DFT results

Crystal	Space group	System	Functional	Remark	Volume per atom [Å3/atom]	lab value
AgCN	R3m	biaxially strained by +0.5% in the (11-20) plane	LDA	doubtful: it relaxed to a cell whose proportions differ from the given one's by over 8%	16	-
Co₃Pd	P6₃/mmc	magnetic moments reversed on every other (0001) plane	PBEsol	-	12	-
Ba₂Ca₂SbBiSe	I4mm	-	PET-MAD-S 1.6 (machine-learned potential)	-	38	-
ZrSnPtS₆	P3m1	biaxially strained by -0.5% in the (0001) plane	PET-MAD-S 1.6+D3(BJ) (machine-learned potential)	-	21	-
TiMo2Si2C5	P3m1	-	PET-OMAD-S (machine-learned potential)	-	12	-
Cu₈In₃Sn	R3m	-	HSE06	-	15	-
VRh₈	I4/mmm	-	HSE06	-	13	-
wurtzite ZnTe	-	uniaxial [11-20] strain of -2%	PBEsol	-	27	unstrained ZnTe (P63mc): volume = 27.59 Å³/atom (diffraction)
ordered Mg₀.₂₅Cd₀.₇₅Se	C2/m	uniaxial [100] strain of +3%	CHGNet 0.3.0 (machine-learned potential)	-	24	-
WFe₃Si₂	P4/mmm	external pressure of 6 GPa	PET-OMAD-S (machine-learned potential)	-	11	-
V2FeGaN	P4/mmm	-	r2SCAN	-	12	-
PrAg₂Ga₂	I4/mmm	-	PBEsol	-	20	-
CoPd₅	P-62m	parallel spins	PBEsol	-	14	-
BaIn2O4	P21/m	-1.6% biaxial strain in the (100) plane	r2SCAN	-	15	unstrained BaIn2O4 (P21/c): volume = 14.68 Å³/atom (diffraction)
MgSnZn₂O₄	Pmm2	-	r2SCAN	-	14	-
GeC	P3m1	biaxially strained by -3% in the (0001) plane	rev-vdW-DF2	-	12	-
Cd4Cu2S5O	C2/m	at 7.5 GPa	MACE-MPA-0 (machine-learned potential)	-	17	-
tetragonal CHN	I4mm	-	MACE-MPA-0+D3(BJ) (machine-learned potential)	doubtful: it relaxed to a cell whose proportions differ from the given one's by over 8%	11	-
Ta₃VNi₂	Fmm2	-	r²SCAN+rVV10	-	15	-
AgIn2Br7	R-3m	-	SevenNet-0 (machine-learned potential)	-	31	-
Be2Cl3I	Cm	-	r²SCAN+D3(BJ)	-	26	-
ZrSiC2	R3m	-	rev-vdW-DF2	-	14	-
Pb₂TiO₄	I4/mmm	external pressure of 12 GPa	MACE-MPA-0 (machine-learned potential)	-	13	-
Sc₂Pd₂Pb	P4/mbm	biaxially strained by -3% in the (110) plane	HSE06	-	19	-